Cu4TlS3 (P4/mmm): calculated and measured properties

Lattice constant a. Calculations give 3.854 Å with DFT (r2SCAN) and 3.795 Å with DFT-PBEsol. In the lab it is 3.864 Å (4 K, neutron powder diffraction) and 3.894 Å (300 K, powder X-ray diffraction).

Lattice constant c. Calculations give 9.409 Å with DFT (r2SCAN) and 9.298 Å with DFT-PBEsol. Experiment gives 9.294 Å (4 K, neutron powder diffraction) and 9.325 Å (300 K, powder X-ray diffraction).